Calculated properties

[PBE] SnGe2SiO8 (Imm2): electron effective mass m* = 0.25 mₑ
[PBEsol] BrH₂LiO (Cmcm, orthorhombic): formation energy = -1.37 eV atom⁻¹; vs measured: formation enthalpy -662.4 kJ/mol (powder, 298.15 K, National Bureau of Standards evaluation of thermochemical measurements)